Simulation summary

B1 yttrium mononitride, on the r2SCAN structure; QSGW; theoretical band gap: 1.75 eV; vs observed: band gap = 1.5 eV
intermetallic Ni₂MnIn (space group Fm3̄m, No. 225); PBE; volume: 13.9 Å³/atom; vs observed: volume = 13.96 Å³/atom (diffraction)
chalcopyrite CuGaSe2 (space group I-42d); r²SCAN; lattice constant a: 5.608 Å; lattice constant c: 11.097 Å; vs observed: a = 5.612 Å (chalcopyrite)
vacancy-ordered double perovskite cesium hexabromotellurate; HSE06; lattice constant a: 11.222 Å; vs observed: a = 10.919 Å (cubic)
tetragonal platinum monosulfide; rVV10; energy of formation: -0.44 eV/atom; vs observed: formation enthalpy = -81.6 kJ/mol (cooperite)
intermetallic ThRh₃ (space group Pm3̄m, No. 221); HSE06, corrected for spin-orbit coupling; energy of formation: -0.92 eV/atom; vs observed: formation enthalpy = -321.7 kJ/mol (cubic, 298 K)
orthorhombic BaI2 (space group Pnma); r²SCANh; lattice constant a: 8.963 Å; lattice constant b: 5.361 Å; lattice constant c: 10.770 Å; vs observed: a = 8.922, b = 5.304, c = 10.695 Å (quoted from Brackett et al., on the paper's own axes)
rock salt cesium hydride; optB88-vdW; energy of formation: -0.31 eV/atom; vs observed: formation enthalpy = -12 kcal/mol (298 K)
zinc blende gallium(III) phosphide (space group F4̄3m, No. 216); PBEsol, harmonic, on the crystal relaxed again in that (remark: without LO-TO splitting); top optical phonon: 357 cm-1; vs observed: highest zone-centre phonon = 364.8 cm⁻¹ (far-infrared ellipsometry)
GdRh (space group Pm-3m); vdW-DF2; energy of formation: -0.92 eV/atom; vs observed: formation enthalpy = -140 kJ/mol, or -0.75 eV/atom (298 K, high temperature calorimetry)
SrCu₂O₂ (strontium copper oxide) (space group I4₁/amd, No. 141); rVV10; theoretical band gap: 1.77 eV; vs observed: band gap = 3.2 eV (p-type)
ferric oxychloride (space group Pmmn, No. 59); vdW-DF-cx; theoretical least direct gap: 0.40 eV
rock salt NaCl; PET-OMat (a learned potential that was trained on PBE), at its own relaxed structure and not DFT's; volume: 23.1 Å³/atom; vs observed: volume = 21.99 Å³/atom (293 K, diffraction)
LiCrGe2O6 (space group P21/c); r²SCAN; isotropic shear modulus: 64.2 GPa; isotropic Young's modulus: 161 GPa; isotropic Poisson's ratio: 0.257; elastic constant C11: 204 GPa; elastic constant C12: 85.5 GPa; elastic constant C13: 69.8 GPa
tetragonal Na3SbS4 (space group P-421c); LAK; energy of formation: -0.96 eV/atom
lithium trihydrogen selenite (space group Pc, No. 7); r²SCAN; cohesive energy: 3.66 eV per atom